First-principles data

formula & space group & system & experimental value & functional & remark & computed band-gap energy [eV] \\
\hline
ruthenium & Im-3m & - & Ru (phase not stated): band gap 0 eV (a metal, no gap) & revPBE+SOC & - & 0.00 \\
TaRb3O8 & I-42m & fixed K3TaO8 cell & - & HSE06@PBE & - & 5.74 \\
Mo2S3Se & P3m1 & +1% strain along [1-100], no Poisson relaxation & Mo2S3Se (alloy, P63/mmc): optical gap 1.79 eV (1 layer, photoluminescence) & rev-vdW-DF2 & - & 0.65 \\
Ga4P3Sb & Amm2 & - & - & DFT (PBEsol) & doubtful: the gap is so narrow that the bands may be crossed or inverted & 0.03 \\
ZnCdLi2F6 & R3 & (11-20)-plane biaxial strain: -1.5% & - & DFT (PBE) & - & 3.96 \\
cubic cesium antimonide & - & +1.2% [110] uniaxial strain & unstrained Cs3Sb (DO3, Fm-3m): band gap 1.6 eV & DFT (PBE) & - & 0.90 \\
CuCo5 & P-6m2 & (0001)-plane biaxial strain: -1.5% & - & DFT-LDA & - & 0.00 \\
CdSnSSe & Pmc21 & fixed SnGeSSe cell & - & HSE03 & - & 0.00 \\
Ni3CoSi8 & Pmmm & under 15 GPa & - & DFT (r2SCAN) & - & 0.00 \\
NbCrSe4 & - & two-dimensional crystal, +1.2% in-plane biaxial strain & - & hybrid DFT (HSE06) & - & 0.00 \\
Co7PtGe7Si & Cm & - & - & RPBE & - & 0.00 \\
Al3GaP2As2 & Pm & +1.6% [001] uniaxial strain & - & PBEsol+SOC & - & 1.07 \\